First-principles data

When Mo2ZrO8 (C2/c) is measured, the volume is 13.00 Å³/atom (diffraction). With rVV10, we obtain for Mo<sub>2</sub>ZrO<sub>8</sub> (#12) a volume per atom of 15.2 Å³/atom.
Calculations on Ac4Se3SBr4 (I-42m) with GGA-PBEsol yield a volume per atom of 32.4 Å³/atom.
With revPBE0, we obtain for CuAg<sub>2</sub>AsS<sub>4</sub> (#82) a volume per atom of 21.8 Å³/atom.
With GGA-PBEsol, we obtain for W<sub>5</sub>Ta<sub>4</sub> (#164) a volume per atom of 16.4 Å³/atom.
Measurements on Sn6SiO8 (P63mc) at ambient pressure find a volume of 18.77 Å³/atom (diffraction). With r2SCAN meta-GGA, we obtain for Sn<sub>6</sub>SiO<sub>8</sub> (#216) (pressure: 5 GPa) a volume per atom of 16.9 Å³/atom.
Calculations on Cs2Sn2Br5Cl (Pmc21) with PET-OMAD-S+D3(BJ) (machine-learned potential) yield a volume per atom of 32.8 Å³/atom.
Calculations on SnPbSSe (#25) with GGA-PBEsol yield a volume per atom of 26.5 Å³/atom.
Calculations on TiAg<sub>2</sub>BaF<sub>8</sub> (#10) (pressure: 4 GPa) with GGA-PBEsol yield a volume per atom of 14.2 Å³/atom.
Calculations on GaIn<sub>4</sub>N<sub>5</sub> (#160) with GGA-PBEsol yield a volume per atom of 14.7 Å³/atom.
Calculations on ZnFe<sub>2</sub>NiN (#123) with GGA-PBEsol yield a volume per atom of 10.3 Å³/atom.
With HSE06 hybrid DFT, we obtain for Ag<sub>2</sub>CuC<sub>3</sub>N<sub>3</sub>S<sub>3</sub> (#8) ((001)-plane biaxial strain: +2.4%) a volume per atom of 22.4 Å³/atom.
When unstrained Si (Ia-3) is measured, the volume is 18.26 Å³/atom (diffraction). Calculations on Si (#206) ((001)-plane biaxial strain: -0.8%) with SCAN yield a volume per atom of 18.0 Å³/atom.
With GGA-PBEsol, we obtain for InMn (#191) (+1% [11-20] uniaxial strain) a volume per atom of 18.9 Å³/atom.
Experimentally, unstrained HfO2 (P21/c) has a volume of 11.53 Å³/atom (diffraction). Calculations on o-HfO<sub>2</sub> (#29) ((100)-plane biaxial strain: +1%) with r2SCAN meta-GGA yield a volume per atom of 11.3 Å³/atom.
Calculations on SnBa<sub>2</sub>Ge (#38) ((001)-plane biaxial strain: +0.75%) with GGA-PBEsol yield a volume per atom of 35.2 Å³/atom.
Measurements on NaAuF4 (I4/mcm) find a volume of 13.90 Å³/atom (diffraction). With r2SCAN meta-GGA, we obtain for NaAuF4 (C2/m) a volume per atom of 15.2 Å³/atom.
Calculations on AuPtCuMn (#47) with HSEsol yield a volume per atom of 14.6 Å³/atom.
Calculations on BiScKCsSe<sub>4</sub> (#10) with PET-OMAD-S (machine-learned potential) yield a volume per atom of 29.1 Å³/atom.
With GFN1-xTB (tight binding), we obtain for Bi<sub>3</sub>SbSe<sub>3</sub>Te<sub>3</sub> (#160) a volume per atom of 27.7 Å³/atom.
Calculations on CdScLaMg (#216) (-1% [100] uniaxial strain) with DFT-LDA yield a volume per atom of 25.0 Å³/atom.
Calculations on AgCdYCa (#216) with OFR2 yield a volume per atom of 24.6 Å³/atom.
Calculations on Zn<sub>2</sub>Rh<sub>3</sub>Mo (#123) with PET-OMat-S (machine-learned potential) yield a volume per atom of 14.1 Å³/atom.
With GGA-PBEsol, we obtain for Sn7C (Pm) a volume per atom of 29.1 Å³/atom.
With HISS+SOC, we obtain for PdTa<sub>3</sub> (#223) a volume per atom of 17.1 Å³/atom.